Calculated properties

At the LDA level, diiron silicide (Fe$_{2}$Si) (P$\bar{3}$m1, No. 164) (-0.8% uniaxial strain along [0001]) shows a volume per atom of 10 Å3/atom.
According to PBEsol, AlPt$_{6}$Mg$_{5}$ (Immm, No. 71) has a volume per atom of 15 Å3/atom.
At the PBEsol level, ordered Al$_{0.5}$In$_{0.5}$S (R3m, No. 160) shows a volume per atom of 20 Å3/atom.
At the rigid-ion Morse (force field) level, high-temperature barium metasilicate (at 3 GPa) shows a volume per atom of 15 Å3/atom.
According to r2SCAN, CuPd$_{5}$P (P4/mmm, No. 123) has a volume per atom of 15 Å3/atom.
At the HSE06 level, In$_{4}$NiPd (P4/mmm, No. 123) shows a volume per atom of 21 Å3/atom.
At the rVV10 level, C$_{26}$H$_{18}$N$_{4}$Ni (Cmc2$_{1}$, No. 36) (at 4 GPa) shows a volume per atom of 8 Å3/atom. Experimentally, C26H18N4Ni (Cmc21) at ambient pressure has a volume of 9.38 Å³/atom (150 K, diffraction).
According to PET-OMat-S (machine-learned potential), NiPtBa$_{4}$ (C2/m, No. 12) has a volume per atom of 45 Å3/atom.